Computed values

Compound; Symmetry; Case; Method; Volume per atom [Å³/atom]; experiment
Au2Pb; #227; +1.2% (110) biaxial strain; WC; 22; unstrained Au2Pb (Fd-3m): volume = 20.75 Å³/atom (diffraction)